First-principles data

C2HCl5 in Pnma, under an applied pressure of 1.5 GPa / optB88-vdW / mean atomic volume: 19.3 Å³/atom
SnNi5 in C2/m, ferromagnetic (010) sheets with alternating magnetization / r2SCAN / mean atomic volume: 11.9 Å³/atom
AlYCO in R-3m, [11-20] axis strained uniaxially by -2.4% / SevenNet-l3i5 (machine-learned potential) / mean atomic volume: 13.4 Å³/atom
C10H4F2O2Se in Pnma / r2SCAN+rVV10 / mean atomic volume: 11.2 Å³/atom
Al4Ni5Ge in P4/mmm / MS-B86bl / mean atomic volume: 12.0 Å³/atom
Cu4Sb4Se3STe4 in Pm, (001) plane strained biaxially by -3% / rev-vdW-DF2 / mean atomic volume: 24.7 Å³/atom
CoTa2 in I4/mcm, [110] axis strained uniaxially by -3% / EAM (force field) / mean atomic volume: 15.6 Å³/atom; vs experiment: unstrained CoTa2 (I4/mcm): volume 15.49 Å³/atom (diffraction)
AlCo2Ti in P4/mmm / HSE12 / mean atomic volume: 11.9 Å³/atom
C6N6O3 in P2_1, under an applied pressure of 2 GPa / r2SCAN+D3(BJ) / mean atomic volume: 11.4 Å³/atom
Al4Ni in I4/m, (001) plane strained biaxially by -2.4% / HSE06 / mean atomic volume: 14.0 Å³/atom
CoAgNi4Al8 in P2/m / r2SCAN / mean atomic volume: 13.5 Å³/atom
InBi2Se4 in Pbam / PBEsol / mean atomic volume: 26.5 Å³/atom
ZnGaFe in Pmmm / MACE-MPA-0 (machine-learned potential) / mean atomic volume: 15.8 Å³/atom
AgGdO2 in R-3m / HSE06 / mean atomic volume: 17.3 Å³/atom
Ga2InNSb2 in Cm / PBEsol / mean atomic volume: 23.0 Å³/atom
Cs2SeCl2Br4 in I4/mmm / PBEsol / mean atomic volume: 32.6 Å³/atom
Rh4Mg2SrSi4 in I-42m, under an applied pressure of 5 GPa / PET-OMat-S (machine-learned potential) / mean atomic volume: 17.3 Å³/atom
gamma-Si3N4 in Fd-3m / r2SCAN / mean atomic volume: 8.3 Å³/atom; vs experiment: Si3N4 (P63/m): volume 10.39 Å³/atom (200 K, diffraction)
Al3Pd2RhY2La in Amm2, [001] axis strained uniaxially by +1.5% / PET-OMat-S (machine-learned potential) / mean atomic volume: 20.7 Å³/atom
SnGe3 in Imm2 / GFN1-xTB (tight binding) / mean atomic volume: 26.1 Å³/atom
Al4N2AsSb in P-4m2 / MS-B86bl / mean atomic volume: 16.8 Å³/atom
Cs2MnF5 in P4/mmm, +1.5% biaxial strain in the (001) plane / LDA (remark: not the ground state) / mean atomic volume: 19.9 Å³/atom
MgCaSrH6 in P3m1 / PET-MAD-S 1.6 (machine-learned potential) / mean atomic volume: 11.3 Å³/atom
Be2Cd3SSe4 in I-4m2, -3% biaxial strain in the (001) plane / PET-OMat-S+D3(BJ) (machine-learned potential) / mean atomic volume: 22.0 Å³/atom